Ta2AlC (space group Cm) by HSE06 → calculated electronic band gap 0.00 eV; vs observed: Ta2AlC (211 MAX phase, P63/mmc): band gap 0 eV (a metal, no gap)
Al<sub>3</sub>As<sub>2</sub>Sb (space group I-4m2), +1.5% biaxial strain in the (110) plane by r²SCAN → relative change in the (110) interplanar spacing -1.431 %
La4GePTe2 (space group P2/m) by WC → E<sub>form</sub> -1.48 eV per atom
BaLu<sub>2</sub>S<sub>4</sub> (space group Fd-3m) by HSE06 → calculated electronic band gap 3.48 eV
Sc<sub>4</sub>BiSb<sub>3</sub>Se<sub>4</sub> (space group I4mm) by r²SCAN → average volume per atom 24.7 A^3/atom
Sn<sub>3</sub>Si<sub>7</sub> (space group I-4m2), at 1.5 GPa by HISS (remark: doubtful) → calculated minimum direct band gap 0.226 eV
In2Ga2N3As (space group P3m1) by HSE06 → electronic DOS in a window of about ±0.2 eV centered on the Fermi energy 0.055 states/eV per atom
zinc-blende SiGe (space group F-43m), at 4.5 GPa by GFN1-xTB (tight binding) → average volume per atom 22.0 A^3/atom
InGa6Sb7 (space group I-4m2) by HSE06 → calculated electronic band gap 0.59 eV
chalcopyrite AgAlSe<sub>2</sub> (space group I-42d) by B3PW91 → calculated electronic band gap 2.46 eV; vs observed: band gap 2.55 eV
HfSnS2Te2 (space group P-3m1) by r2SCAN+rVV10 → minimum optical phonon frequency ω<sub>min</sub> at the Γ point (imaginary modes negative) 26.11 1/cm
Nb<sub>3</sub>V<sub>2</sub>Cr (space group Cmmm), +3.6% biaxial strain in the (001) plane by PET-MAD-S 1.6 (machine-learned potential) → average volume per atom 16.1 A^3/atom
CdBe<sub>4</sub>S<sub>2</sub>Se<sub>3</sub> (space group Imm2), -3% uniaxial strain along [010] by r2SCAN+D4 → calculated electronic band gap 2.42 eV
W<sub>3</sub>Ni<sub>2</sub> (space group C2/m) by HSE06 → average volume per atom 13.6 A^3/atom
BaSrAg<sub>2</sub>S<sub>2</sub>Se (space group Cm), at 1 GPa by PBEsol (remark: doubtful) → mean electronic dielectric constant ε<sub>∞</sub> 7.535, polarization-averaged long-wavelength refractive index 2.745
zinc-blende ZnSe (space group F-43m), +0.5% uniaxial strain along [110] by Stillinger-Weber (force field) → average volume per atom 22.8 A^3/atom; vs observed: unstrained ZnSe (F-43m): volume 22.55 Å³/atom (diffraction)